compound  symmetry  experiment  theory  remark  result
CaMoF6  R-3  -  HSE06  -  high-frequency dielectric constant ε_∞ 2.10; refractive index 1.45; optical anisotropy Δn 0.016; sub-bandgap reflectance 0.034; optical polarizability 8.36 Å³ per formula unit
Fe3(O2)4(PO4)2  P-1  -  r2SCAN+U+rVV10 and HSE06  has imaginary modes  high-frequency dielectric constant ε_∞ 2.70; refractive index 1.64; optical anisotropy Δn 0.225; sub-bandgap reflectance 0.059; optical polarizability 24.7 Å³ per formula unit; highest longitudinal-optic (LO) polar mode frequency 1601 1/cm
AlCa₂InS₅  Cmc2₁, no. 36  -  HSE06  -  high-frequency dielectric constant ε_∞ 5.33; refractive index 2.31; optical anisotropy Δn 0.049; sub-bandgap reflectance 0.156; optical polarizability 27.4 Å³ per formula unit
AsBaSe₂  C2, no. 5  -  HSE06  -  high-frequency dielectric constant ε_∞ 6.63; refractive index 2.57; optical anisotropy Δn 0.553; sub-bandgap reflectance 0.194; optical polarizability 19.3 Å³ per formula unit
La13Gd3O24  C2  -  HSE06  -  high-frequency dielectric constant ε_∞ 3.74; refractive index 1.93; optical anisotropy Δn 0.003; sub-bandgap reflectance 0.101; optical polarizability 81.4 Å³ per formula unit
MgWO4  P2/c  refractive index = 2.167 (at 1064 nm, greatest principal value, prisms)  r2SCAN  -  high-frequency dielectric constant ε_∞ 3.84; ε_0 − ε_∞ 6.65; refractive index 1.96; optical anisotropy Δn 0.195; sub-bandgap reflectance 0.105; optical polarizability 8.49 Å³ per formula unit
C₁₀H₁₀O₆  P1̄, no. 2  -  HSE06  -  high-frequency dielectric constant ε_∞ 2.67; refractive index 1.63; optical anisotropy Δn 0.332; sub-bandgap reflectance 0.058; optical polarizability 19.1 Å³ per formula unit
Au2SbS2  C2/m  -  HSE06  -  high-frequency dielectric constant ε_∞ 8.76; refractive index 2.96; optical anisotropy Δn 0.171; sub-bandgap reflectance 0.245; optical polarizability 20.8 Å³ per formula unit
rhodonite (CaMn₄O₁₅Si₅)  -  refractive index = 1.739 (rhodonite, at 589 nm, greatest principal value), size of the birefringence = 0.013 (rhodonite, single crystal)  r2SCAN+U and HSE06  -  high-frequency dielectric constant ε_∞ 2.95; ε_0 − ε_∞ 5.63; refractive index 1.72; optical anisotropy Δn 0.012; sub-bandgap reflectance 0.070; optical polarizability 27.7 Å³ per formula unit
AgGaSTe  Cc, no. 9  -  HSE06  -  high-frequency dielectric constant ε_∞ 7.30; refractive index 2.70; optical anisotropy Δn 0.089; sub-bandgap reflectance 0.211; optical polarizability 16.4 Å³ per formula unit
HfAs₂O₇ (hafnium pyroarsenate)  C2/c, no. 15  -  HSE06  -  high-frequency dielectric constant ε_∞ 3.06; refractive index 1.75; optical anisotropy Δn 0.061; sub-bandgap reflectance 0.074; optical polarizability 13.6 Å³ per formula unit
H₃O₈PRb₂Se  Pc, no. 7  -  r2SCAN  -  high-frequency dielectric constant ε_∞ 2.30; ε_0 − ε_∞ 3.43; refractive index 1.52; optical anisotropy Δn 0.048; sub-bandgap reflectance 0.042; optical polarizability 15.9 Å³ per formula unit